NbNi2Al8 (Immm), +4.5% biaxial strain in the (100) plane, other dimensions held
functional: optB88-vdW
calculated bandgap energy: 0.0 eV

Cu2AlBSe4 (Ama2)
functional: r2SCAN
calculated bandgap energy: 0.5 eV

TaNb2WC4 (R-3m), R-3m order with 40% unlike pairs
functional: HSE06
calculated bandgap energy: 0.0 eV

SrAg2GeS4 (Pmn21), +1.5% biaxial strain in the (100) plane
functional: HSE06
calculated bandgap energy: 2.5 eV
measured: unstrained SrAg2GeS4 (tetragonal): band gap 1.73 eV

keatite (SiO2) (P43212), -1.5% uniaxial strain along [110]
functional: HSE06
calculated bandgap energy: 7.5 eV
measured: unstrained SiO2 (phase not stated): band gap 9.0 eV (indirect)

Sc2O3 (R-3c)
functional: GW (G0W0@r²SCAN)
calculated bandgap energy: 6.6 eV
measured: Sc2O3 (Ia-3): band gap 5.9 eV (single crystal)

PtNi3 (I4/mmm)
functional: HSE06
calculated bandgap energy: 0.0 eV

CuAl8 (I4/mmm), on the lattice of NbAl8
functional: HSE06
calculated bandgap energy: 0.0 eV

FeSi2 (P6/mmm)
functional: HSE06
calculated bandgap energy: 0.0 eV
measured: FeSi2 (β, orthorhombic, Cmce): band gap 0.87 eV (298 K, direct)

Pb2Cd2SSe3 (Cm), at 1.5 GPa
functional: sX-LDA
calculated bandgap energy: 0.8 eV

VSiP (P4/nmm)
functional: HSE12s
calculated bandgap energy: 0.0 eV

ZnTiH6 (R-3m)
functional: HSE06
calculated bandgap energy: 0.0 eV

RuCuCo2Al4 (I4/mmm)
functional: r2SCAN
calculated bandgap energy: 0.0 eV

Cs2NaVI6 (P-3m1), +1.5% shear strain between [1-100] and [0001]
functional: r2SCAN
remark: doubtful: the run may have ended in a false, metastable or unconverged electronic or spin state
calculated bandgap energy: 0.0 eV

La8Cu2Ag (C2/m), -2.4% biaxial strain in the (010) plane
functional: LDA
calculated bandgap energy: 0.0 eV

SrCu2SiS4 (P-42c), at 4.5 GPa
functional: WC
calculated bandgap energy: 1.1 eV
measured: SrCu2SiS4 (P3121) at ambient pressure: band gap 3.04 eV (powder, 295 K, diffuse reflectance)